Calculated properties

Formula	Space group	Case	Functional	Remark	Result	observed
L12 MnNi3	Pm-3m, no. 221	-	r2SCAN, quasi-harmonic to first order	-	average linear CTE at 300 K (r2SCAN) 11.3 ppm/°C; mean linear CTE (300–1000 K, r2SCAN) 12.1 ppm/°C; thermodynamic Gruneisen parameter γ_th at T = 300 K from the r2SCAN meta-GGA 1.82; r2SCAN thermal pressure coefficient at 300 K 6.23 MPa/K	-
CuAu-ordered copper indium disulfide	-	-	r2SCAN	-	bulk modulus B 74 GPa	CuInS2 (I-42d): bulk modulus 75 GPa
LiCuGa2Te4	I-4, no. 82	-	r2SCAN+rVV10	-	net magnetization 0.00 μB/atom	-
Ti2BN	Cmcm, no. 63	-	r2SCAN+rVV10	-	calculated band gap 0.00 eV	-
AgZn2InSe4	I-42m, no. 121	temperature: 900, bands: hse06, doping: 19	Boltzmann transport at a constant relaxation time (r2SCAN's bands fitted to HSE06's, with spin-orbit coupling)	-	thermoelectric power from the band structure alone for 10¹⁹ holes/cm³ at 900 K 496 μV K⁻¹; hole conductivity effective mass at 900 K and a carrier concentration of 10¹⁹ cm⁻³ 0.94 mₑ; N_v*K* (p-type, 10¹⁹ cm⁻³, 900 K) 2.2; maximum p-type power factor at 900 K (τ = 10 fs) 56.1 μW/(cm K²); p-type PF_max (best axis, 900 K, τ = 10 fs) 58.9 μW/(cm K²); p-type power factor anisotropy at 900 K (best-axis peak over worst-axis value at the same doping) 1.2	-
AgHg2AlS4	I-42m, no. 121	-	HSE06 with spin-orbit coupling where it matters, at 300 K	-	density of states effective mass for electrons m_de with the HSE06 hybrid functional 0.17 mₑ	-
Sr2HoNbO6	I4/m, no. 87	-	HSE06	without spin-orbit coupling	assured electron density-of-states effective mass (HSE06) 2.77 mₑ; minimum vertical separation between the two lowest conduction bands near the CBM (HSE06, up to 5 eV) 0.00 eV	-
wurtzite-kesterite CZSiS	-	-	Boltzmann equation in r2SCAN	-	off-diagonal share of the lattice thermal conductivity at 300 K from r2SCAN Boltzmann transport 2.00 %; r2SCAN Boltzmann-transport lattice thermal conductivity anisotropy (highest/lowest direction) at 300 K 1.17; lowest principal lattice thermal conductivity at 300 K from the phonon Boltzmann equation with r2SCAN force constants 5.77 W/(m K); ⟨Γ/ω⟩ (phonon BTE, r2SCAN, 300 K) 2.60 %; r2SCAN direction-averaged lattice thermal conductivity κ_L at 300 K 6.1 W/(m K)	-
LuMn6AlGe5	P6mm, no. 183	-	r2SCAN	the magnetic order is undecided	net magnetization 0.00 μB/atom	-
YAl3Ge3	R-3, no. 148	-	r2SCAN	-	bulk modulus B 67 GPa	-
LaSiTe3	P2_1/c, no. 14	-	HSE06	-	calculated direct band gap 2.31 eV; calculated band gap in the presence of spin-orbit coupling 1.85 eV	-
NaLiCrO4	Cmcm, no. 63	-	r2SCAN+U	-	mass density 2.80 g/cm3; signed distance to the hull of all other phases (positive above) 11 meV/atom	-
Ca2AgSi3(012) surface	Fmmm, no. 69	-	r2SCAN	-	γ_surf 0.97 J m⁻²	-
BaLaCuSe3	Pnma	-	r2SCAN+rVV10	-	volume per atom 27.6 Å³ per atom	-
MgCu2	P6_3/mmc, no. 194	-	r2SCAN	-	ΔE_f -0.12 eV/atom	MgCu2 (Fd-3m): formation enthalpy -33.55 kJ/mol (calorimetry)
Hf2InC MAX phase	P63/mmc	-	r2SCAN+rVV10	-	mass density 11.54 g/cm3; signed distance to the hull of all other phases (positive above) -34 meV/atom; cohesive energy per atom 6.77 eV/atom; DOS at the Fermi level 0.23 per eV per atom	density 11.57 g/cm³ (theoretical density from lattice parameters)
YRhSi	Pnma, no. 62	-	r2SCAN	-	modulus of rigidity 67 GPa; Young's modulus E 171 GPa	-
Rb2LiScCl6	Fm-3m, no. 225	-	the Bethe-Salpeter equation (on r2SCAN's bands, from G0W0's gap)	-	calculated optical gap (first bright exciton, based on the G₀W₀ band gap) 5.91 eV	-
ZrMnPt6	P4/mmm	-	r2SCAN, with independent particles	-	thin-film extinction coefficient (k) at λ = 365 nm 3.41; thin-film refractive index (n) at λ = 365 nm 2.34	-
HfGe	Cmcm, no. 63	-	r2SCAN, from the Fermi surface	-	average plasma frequency 3.77 eV	-
CaNiIn3	Pnma, no. 62	-	r2SCAN	-	net magnetization 0.00 μB/atom	-
Ca3WO6	P21/c	-	HSE06	-	calculated direct band gap 4.90 eV	-
Tb2OCl3	C2/m, no. 12	-	r2SCAN+rVV10	-	ΔE_f -3.00 eV/atom	-
beta-NaFeO2-type zinc germanium dinitride	-	-	r2SCAN with independent particles and HSE06's gap, at 589 nm	-	optical birefringence at λ = 589 nm (provided ħω is below the direct bandgap) 0.020; real part of the refractive index at 589 nm (provided the direct gap exceeds the photon energy) 2.30	-
CuIn2AsTe2	I-4m2, no. 119	-	r2SCAN	-	cutoff MFP giving half of the total lattice thermal conductivity at 300 K by the BTE with the r2SCAN meta-GGA 114.4 nm; Γ_4ph/Γ_total of heat-carrying phonons (r2SCAN, 300 K) 16.4 %	-
Ca5ZnO6	C2/m, no. 12	-	r2SCAN	-	volume per atom 13.1 Å³ per atom	-
Ba4GeAs4	P-43n, no. 218	-	Boltzmann equation in r2SCAN+rVV10	-	off-diagonal share of the lattice thermal conductivity at 300 K from r2SCAN Boltzmann transport 21.66 %; r2SCAN Boltzmann-transport lattice thermal conductivity anisotropy (highest/lowest direction) at 300 K 1.00; lowest principal lattice thermal conductivity at 300 K from the phonon Boltzmann equation with r2SCAN force constants 1.38 W/(m K); ⟨Γ/ω⟩ (phonon BTE, r2SCAN, 300 K) 2.01 %; average κ_lat (r2SCAN+vdW, 300 K) 1.38 W/(m K)	-
Sr7Mo4O19	C2/m	-	G0W0@r2SCAN	-	G₀W₀ onset energy for fast impact ionization by hot electrons 8.78 eV; calculated G₀W₀ bandgap E_g entering the impact ionisation rates 3.95 eV; onset energy of fast impact ionization for holes (G0W0) 4.7 eV; one-shot GW lifetime of electrons 15 eV above the bottom of the conduction band 1.31 fs	-
LiBaSb(20-21) surface	P6_3/mmc, no. 194	-	r2SCAN+rVV10	may be polar	γ_surf 0.72 J m⁻²	-
Li3HoP2	P-3m1, no. 164	-	r2SCAN+rVV10	-	mass density 4.35 g/cm3; signed distance to the hull of all other phases (positive above) -2 meV/atom	-
rhombohedral BiAlO3	R3c	-	an optimally tuned hybrid (PBE-based)	-	tuned SR EXX fraction 23.6 %; mean-square spread of the Wannier orbital chosen for optimal tuning 1.65 Å²	-
SrPdAl4	Pmma, no. 51	-	r2SCAN, from the Fermi surface	-	average plasma frequency 3.27 eV	-